Calculated properties

## SbOBr [P4/nmm]
hybrid DFT (HSE06) results
computed band gap E_g: 2.3 eV

## Na5Ru2P2 [I4/mmm]
DFT (r2SCAN) results
net magnetization: 0.0 μB per atom

## RbCd4S4Cl [P3m1]
DFT (r2SCAN) results
computed band gap E_g: 1.8 eV

## Pb2MoO5 [C2/m]
r2SCAN+U results
calculated density: 7.01 g cm⁻³
energy relative to competing phases: -2 meV atom⁻¹
experiment: density 7.1 g/cm³ (single crystal)

## La2RhRuI2 [P-3m1]
vdW-DF-cx results
V/N: 31 A^3/atom

## Cs2CuHg2O4 [C2/c]
r2SCAN+rVV10 results
ΔH_f: -0.9 eV per atom

## LuScPd [Pnma]
DFT (r2SCAN) results
ΔH_f: -0.7 eV per atom

## LaMnCoSi2 [P4/nmm]
DFT (r2SCAN) results
remark: the magnetic order is undecided
net magnetization: 0.1 μB per atom

## La3Ag4Sn4 [Immm]
DFT (r2SCAN) results
calculated density: 7.87 g cm⁻³
energy relative to competing phases: -36 meV atom⁻¹
cohesive energy: 3.95 eV per atom
DOS at the Fermi level: 0.25 per eV per atom

## EuRhO3 [Pnma]
DFT (r2SCAN) results
V/N: 12 A^3/atom
experiment: volume 11.71 Å³/atom (294 K, diffraction)

## BeSc(OH)5 [Cc]
DD-r2SCANH results
computed band gap E_g: 8.7 eV

## K3Cu3AlF12 [R-3m]
r2SCAN+rVV10 results
net magnetization: 0.0 μB per atom